Ni<sub>Cu</sub> in NiAs-type SnCu (site fraction 1/16) was studied in r2SCAN+rVV10, where its mean density of states in a window of roughly ±0.4 eV centred on E<sub>F</sub> equals 0.280 states/eV per atom.

Co<sub>S</sub> in gallium(II) sulfide in R-3m (site fraction 1/14) was studied in vdW-DF2, where its substitution energy equals 3.57 eV.

Within hybrid DFT (HSE06), Al<sub>2</sub>S<sub>2</sub>Se in I4<sub>1</sub>md is found to have a calculated maximum bandgap in the neighbourhood of the Fermi energy of 3.862 eV and a calculated E<sub>gap</sub> (HOMO-LUMO) of 3.862 eV.

AuCuSn<sub>2</sub> in R-3 was studied in DFT-PBEsol, where its mean density of states in a window of roughly ±0.4 eV centred on E<sub>F</sub> equals 0.347 states/eV per atom.

ScHf3Pt2 in Pmc21 was studied in DFT-PBEsol, where its θ<sub>D</sub> from elastic constants equals 231.4 K.

Within DFT (r2SCAN), Cd substituting for Cr in TiCr2 in Fd-3m (1 in 16) is found to have a mean density of states in a window of roughly ±0.4 eV centred on E<sub>F</sub> of 0.800 states/eV per atom.

AgZnInS<sub>3</sub> in P1 was studied in DFT-PBEsol (remark: doubtful: it relaxed to a cell whose proportions differ from the given one's by over 8%), where its median optical transition energy E<sub>med</sub> equals 4.797 eV.

Within DFT-PBEsol, D03 Fe<sub>3</sub>Ga in Fm-3m (remark: doubtful: the average over energy may be far from the value at the Fermi level itself, and can even change the other way) is found to have a mean density of states in a window of roughly ±0.4 eV centred on E<sub>F</sub> of 0.995 states/eV per atom.

Within r2SCANh, Sb<sub>Mg</sub> in beta-NaFeO2-type magnesium silicon nitride (doped with 25% antimony) (remark: doubtful: the cells may differ in a second way, such as a distortion that only some of them made, so their differences needn't come from the stated change) is found to have a calculated maximum bandgap in the neighbourhood of the Fermi energy of 1.024 eV and a calculated E<sub>gap</sub> (HOMO-LUMO) of 1.024 eV. In the lab, undoped MgSiN2 (wurtzite-type superstructure, orthorhombic, Pna21) shows a band gap of 5.6 eV (powder, X-ray absorption and emission spectroscopy).

Within PET-OMat-S (machine-learned potential), Cd<sub>Pd</sub> (site 3 of 3) in PtPd<sub>5</sub>GeSi<sub>2</sub> in Amm2 (site fraction 1/20) is found to have a substitution energy of 1.05 eV.

Within DFT-PBEsol, YSc<sub>2</sub>Pd<sub>3</sub> in P4/mmm is found to have a heat of formation of -0.88 eV per atom.

Within DFT-PBEsol, Nb2Rh in I4/mcm is found to have a minimum optical phonon frequency ω<sub>min</sub> at the Γ point (imaginary modes negative) of 120.6 1/cm.